DFT results

Formula, Space group, Theory, Result, experiment
Pt₆GaSb, No. 123, PET-OMAD-S (machine-learned potential), shear modulus (VRH average) 54.40 GPa; Hill Young's modulus EH 150.0 GPa; single-crystal elastic constant C11 266.0 GPa; single-crystal elastic constant C12 184.5 GPa; single-crystal elastic constant C13 171.2 GPa; single-crystal elastic constant C33 268.3 GPa, -
TaRuRhCo, No. 47, PET-OMat-S (machine-learned potential), shear modulus (VRH average) 125.6 GPa; Hill Young's modulus EH 321.8 GPa; νH 0.281; polycrystalline longitudinal elastic wave velocity vl 5.580 km/s; transverse wave speed cT in a polycrystalline solid 3.079 km/s; Debye temperature derived from elastic moduli 424.7 K, -
rutile HfO₂, -, GGA-PBEsol, shear modulus (VRH average) 103.0 GPa; Hill Young's modulus EH 267.6 GPa; relative energy E_rel (reference: Pca21 structure) 37.22 meV per atom; νH 0.299, "HfO2 (P21/c): shear modulus 109.2 GPa (powder, sonic resonance at room temperature); HfO2 (monoclinic, P21/c): Young's modulus 240 GPa (298 K); HfO2 (phase not stated): Poisson's ratio 0.2"
ordered Ga₀.₅Al₀.₅Sb, No. 156, PET-OMAD-S (machine-learned potential), shear modulus (VRH average) 26.31 GPa; Hill Young's modulus EH 66.89 GPa; single-crystal elastic constant C11 85.12 GPa; single-crystal elastic constant C12 33.35 GPa; single-crystal elastic constant C13 25.08 GPa; single-crystal elastic constant C33 101.2 GPa, -